Ba₃S₂Se (space group P-6m2, no. 187)
functional: DFT (PBEsol)
remark: without LO-TO splitting
maximum zone-center phonon frequency (no LO-TO splitting): 242 cm-1

ordered Sn₀.₀₆₂₅Ge₀.₅₆₂₅Si₀.₃₇₅ (space group P3m1, no. 156)
functional: DFT (r2SCAN)
theoretical E_g: 0.00 eV

ordered Mg₀.₅Zn₀.₅O (space group R-3m, no. 166), (0001) biaxial strain, ε = -1%
functional: DFT (PBE)
theoretical lowest direct band-gap energy E_dir: 3.311 eV
lab value: Mg0.5Zn0.5O (alloy, P63mc): band gap = 4.5 eV (film)

Co₃Mn₂S₂ (space group R-3m, no. 166)
functional: DFT (PBEsol)
volume: 12.4 Å^3/atom

scandium aluminate (ScAlO₃) (space group R3c, no. 161)
functional: MACE-MPA-0+D3(BJ) (machine-learned potential)
c44: 105.7 GPa
Hill-averaged Poisson ratio: 0.259
longitudinal wave speed c_L in a polycrystal: 8.916 km s⁻¹
v_t (polycrystal): 5.085 km s⁻¹
Debye temperature Θ_D from the average sound velocity: 786.6 K
lab value: ScAlO3 (Pnma): longitudinal speed of sound = 9.25 km/s (polycrystal, bulk density 4.15 g/cm3); ScAlO3 (perovskite, Pnma): transverse speed of sound = 5.72 km/s (isotropic aggregate value)

CdZnHf₂O₆ (space group R3, no. 146)
functional: DFT (PBEsol)
bulk modulus K: 159 GPa

wurtzite CdS (space group P63mc), +2% biaxial strain in the (10-10) plane
functional: Stillinger-Weber (force field)
frequency of the lowest Γ-point optical mode (negative values denote imaginary frequencies): 93.96 cm-1

MnCo₃PbGa₃ (space group R3, no. 146)
functional: DFT (PBE)
largest on-site spin moment: 3.440 Bohr magnetons

rock-salt niobium(IV) carbide (space group Fm-3m, no. 225), pressure: 1.5 GPa
functional: RPBE
volume: 11.3 Å^3/atom
lab value: NbC (Fm-3m) at ambient pressure: volume = 11.16 Å³/atom (diffraction)

ordered AlAs₀.₈₇₅Sb₀.₁₂₅ (space group Pm, no. 6), (001) biaxial strain, ε = +2%
functional: PET-OMat-S (machine-learned potential)
volume: 24.9 Å^3/atom

carbon dioxide (CO₂) (space group P6₂22, no. 180)
functional: DFT (PBEsol)
theoretical E_g: 6.27 eV

α-zirconium (space group P6₃/mmc, no. 194)
functional: DFT (LDA)
remark: without LO-TO splitting
maximum zone-center phonon frequency (no LO-TO splitting): 170 cm-1

zinc-blende GaN (space group F-43m)
functional: DFT (LDA)
remark: without LO-TO splitting
maximum zone-center phonon frequency (no LO-TO splitting): 553 cm-1
lab value: highest zone-centre phonon = 552 cm⁻¹

ordered MoS₀.₅Se₁.₅ (space group P3m1, no. 156), (0001) biaxial strain, ε = +1%
functional: GLLB-SC
theoretical E_g: 1.00 eV

HfVO₄ (space group Cmmm, no. 65), +1.6% axial strain in the [100] direction
functional: DFT (PBEsol)
first-shell O bond distance (max.): 2.088 Å
average Poisson strain: -0.320 %

Mg₂PbBiBr₃ (space group P4/mmm, no. 123)
functional: DFT (LDA)
crystal density: 5.729 g/cc
avg. NN distance r_NN: 2.902 Å
a-axis lattice constant: 5.804 Å
unit cell dimension c: 6.062 Å
⟨d⟩ from the Bi site to its 6 NNs: 2.945 Å

Suzuki-type Na₆CdCl₈
functional: DFT (PBEsol)
static dielectric constant ε_0: 5.8

rock-salt lanthanum antimonide, +2% equibiaxial strain in (001), other strain components zero
functional: vdW-DF2
theoretical E_g: 0.00 eV
lab value: unstrained LaSb (NaCl type, Fm-3m): band gap = 0 eV (a metal, no gap)

Li2SrNb2O7 (space group I4/mmm), +2% biaxial strain in the (001) plane, other dimensions held
functional: DFT (PBE)
avg. NN distance r_NN: 2.066 Å
shortest bond length from Nb to its first coordination sphere: 1.880 Å
first-shell Nb bond distance (max.): 2.092 Å

L11 NiCu (space group R-3m, no. 166), pressure: 3 GPa
functional: DFT (PBE)
remark: doubtful
magnetic moment: 0.07 μB per atom

Al₃V₃N₈ (space group P-6, no. 174), [1-100], [0001] shear strain component = +2.25%
functional: DFT (LDA)
total energy per atom referenced to zero strain: 0.827 meV per atom
σ_shear: 0.968 GPa

AgCuAu₂Sn₂ (space group Immm, no. 71)
functional: DFT (PBE)
volume: 19.9 Å^3/atom

Co₃PtSi₄ (space group R3, no. 146)
functional: PET-OMat-S (machine-learned potential)
volume: 11.8 Å^3/atom

ZnBi₂Te₄, two-dimensional structure, biaxial in-plane strain ε = +2.4%
functional: DFT (LDA)
valence band maximum below the vacuum level: 5.29 eV

VSiC₂ (space group P6₃mc, no. 186)
functional: DFT (PBE)
heat of formation: 0.07 eV/atom

Ba₂TiSnO₆ (space group P4mm, no. 99), (001) biaxial strain, ε = +2%
functional: DFT (PBE)
a-axis lattice constant: 5.898 Å
unit cell dimension c: 4.145 Å
crystal density: 6.188 g/cc
avg. NN distance r_NN: 2.169 Å
shortest bond length from Ba to its first coordination sphere: 2.898 Å
first-shell Ba bond distance (max.): 2.983 Å

WReS₄ (space group P-6m2, no. 187)
functional: rev-vdW-DF2
crystal density: 7.731 g/cc
avg. NN distance r_NN: 2.410 Å
a-axis lattice constant: 3.182 Å
unit cell dimension c: 12.20 Å
⟨d⟩ from the S site to its 3 NNs: 2.410 Å

Sc4InBAs6 (space group P3m1)
functional: PET-OMat-S (machine-learned potential)
remark: without LO-TO splitting
maximum zone-center phonon frequency (no LO-TO splitting): 534 cm-1

hafnium orthosilicate (HfSiO₄) (space group Pmmm, no. 47), pressure: 5 GPa
functional: rSCAN
orientationally averaged effective hole mass (harmonic average): 2.205 m_e

CdNiO2 (space group R-3m)
functional: LDA (VWN)+U
CBM effective mass: 0.18 m_e

In₂BAlN₄ (space group I-4, no. 82), (001) biaxial strain, ε = -1%
functional: PET-MAD-S 1.6 (machine-learned potential)
volume: 11.0 Å^3/atom

cubic CsPbBr3 (space group Pm-3m), -1.5% uniaxial strain along [110]
functional: DFT (PBEsol)
total energy per atom referenced to zero strain: 0.427 meV per atom
longitudinal stress in uniaxial tension (+) or compression (−): -0.217 GPa